Computed values

HSE06 predicts that PbO (lead(II) oxide) (No. 62) (ε_biax = -1% in the (100) plane) has a calculated band-gap energy of 2.54 eV. In the lab, unstrained PbO (phase not stated) shows a band gap of 2.8 eV.
r2SCAN predicts that Au5Sn (No. 155) (uniaxially strained by +1.5% along [0001]) has a cell volume per atom of 18.5 Å3/atom. Experimentally, unstrained Au5Sn (R32) has a volume of 17.88 Å³/atom (diffraction).